Simulation summary

compound & symmetry & case & experiment & functional & remark & result \\
\hline
BiNaO$_{3}$ & P$\bar{3}$1c & - & BiNaO3 (R-3): band gap 2.62 eV & HSE & - & calculated band gap 2.8 eV \\
BiSe2 & C2/m & no spin & - & rev-vdW-DF2 & - & calculated density 7.33 g/cm3; total density of states (TDOS) at E$_{F}$ 0.502 per eV per atom \\
cubic diamond (C) & - & (111) surface & surface energy 5.5 J/m² (diamond, single crystal, (111) face) & r²SCAN & - & surface energy σ 6.2 J/m^2 \\
HfCd$_{2}$O$_{4}$ & Pbam & - & - & the study of doping limits (r2SCAN, against HSE06's band edges) & - & E$_{F}$ − E$_{V}$ at the p-type doping limit 1.66 eV; E$_{CBM}$ − E$_{pin}$ for n-type doping -0.29 eV \\
ZrHfO$_{4}$ & Cmmm & - & - & HSE & - & calculated minimum direct energy gap 5.30 eV; calculated band gap including spin-orbit coupling 5.30 eV \\
ScF$_{3}$ & Pnma & - & ScF3 (Pm-3m): bulk modulus 60 GPa (powder, high-pressure diffraction in silicone oil) & r²SCAN & - & K$_{0}$ 95 GPa \\
MoTiC & P4/nmm & - & - & r²SCAN & - & net magnetization 0.0 Bohr magnetons per atom \\
Ta$_{2}$Ti$_{3}$Cu$_{2}$O$_{13}$ & C2/c & neutral O vacancy ($\mathrm{V_{O}}$), μ_O at the O-rich limit & - & r2SCAN+U & - & formation energy 2.7 eV \\
Be$_{2}$MgCl$_{6}$ & Fdd2 & - & - & r²SCAN & - & volume per atom 25 A^3/atom \\
ilmenite-type TiSnO3 & R-3 & - & - & HSE06+D3 & - & volume per atom 15 A^3/atom \\
VInO$_{4}$ & P$\bar{1}$ & - & - & HSE & - & calculated minimum direct energy gap 4.86 eV \\
MgHfAs2 & I41/amd & (001) surface & - & r²SCAN & - & work function φ 4.6 eV \\
Hg$_{5}$Pd$_{4}$Sb & Cmmm & - & - & r²SCAN & - & heat of formation -0.1 eV per atom \\
Sc$_{7}$Au$_{6}$AgO$_{14}$ & P$\bar{1}$ & (12$\bar{3}$0) surface & - & r²SCAN & - & surface energy σ 0.8 J/m^2 \\
RuCa$_{2}$O$_{4}$ & Pbca & - & - & HSE & - & calculated minimum direct energy gap 2.08 eV; calculated band gap including spin-orbit coupling 1.98 eV \\
Ta$_{3}$AgBa$_{4}$O$_{12}$ & R$\bar{3}$ & - & - & the study of doping limits (r2SCAN, against HSE06's band edges) & - & E$_{F}$ − E$_{V}$ at the p-type doping limit 0.43 eV \\
Zr$_{6}$Hf$_{6}$Mg$_{2}$CaLi$_{18}$N$_{24}$ & C2/m & - & - & r²SCAN & - & heat of formation -1.4 eV per atom \\
SnTiMg$_{2}$O$_{6}$ & R3 & - & - & HSE & - & calculated minimum direct energy gap 4.96 eV; calculated band gap including spin-orbit coupling 4.90 eV \\
PtGe$_{3}$O$_{8}$ & P$\bar{4}$2$_{1}$m & - & - & GGA-PBEsol & - & net magnetization 0.0 Bohr magnetons per atom \\
Cs12Ag6Bi5AuCl36 & P-1 & - & - & HSEsol & - & calculated density 4.33 g/cm3; E$_{compound}$ − E$_{competing}$ phases 9 meV per atom \\
LaOI & P4/nmm & - & - & an estimate of Ce³⁺'s light (r2SCAN+U ΔSCF and a learned potential's force constants, scaled to measurement) & - & est. Ce(III) 5d-to-4f transition energy in emission 3.07 eV \\
NaLa2Al3Hf2O12 & I41/acd & - & - & an estimate of Ce³⁺'s light (PBEsol ΔSCF and a learned potential's force constants) & - & estimated Stokes shift of the Ce³⁺ emission 0.23 eV; estimated PL linewidth of each Ce(III) doublet component at room temperature 208 meV \\
Zr2MnGe2 & P4/mbm & - & - & r²SCAN & - & modulus of rigidity (G) 75 GPa; Young's modulus of elasticity 186 GPa \\
TaTi$_{4}$N$_{5}$ & I4/m & (001) surface & - & r²SCAN & - & surface energy σ 1.5 J/m^2 \\
Zn$_{12}$As$_{7}$Te$_{2}$ & C2/m & (110) surface & - & GGA-PBEsol & - & work function φ 4.9 eV \\
CoPt6 & P-3m1 & - & - & r²SCAN & the magnetic order is undecided & maximum local moment m$_{max}$ 2.22 Bohr magnetons; μ_0M_s 0.00 T; absolute spin polarisation at the Fermi level 0.00 %; energy gain of the FM state over the most stable alternative spin configuration -4 meV per magnetic atom \\
Y7ScO12 & C2/c & (111) surface & - & r²SCAN & - & surface energy σ 1.1 J/m^2 \\
VTa$_{2}$O$_{6}$ & P4$_{2}$/mnm & - & - & HSE & - & calculated minimum direct energy gap 1.63 eV; calculated density 8.11 g/cm3; E$_{compound}$ − E$_{competing}$ phases -47 meV per atom \\
Cs6RbSiAs7S15 & P-1 & - & - & r2SCAN+rVV10 & - & heat of formation -0.8 eV per atom \\
SiCl$_{2}$ & Pnma & - & - & DD-r2SCANH & - & calculated band gap 4.0 eV \\
orthorhombic RhGe & - & - & formation enthalpy -113.8 kJ/mol (direct synthesis calorimetry) & r²SCAN & - & heat of formation -0.6 eV per atom \\
orthorhombic Na$_{2}$La$_{2}$Cu(BO$_{3}$)$_{3}$ & Amm2 & - & - & r²SCAN & - & K$_{0}$ 93 GPa \\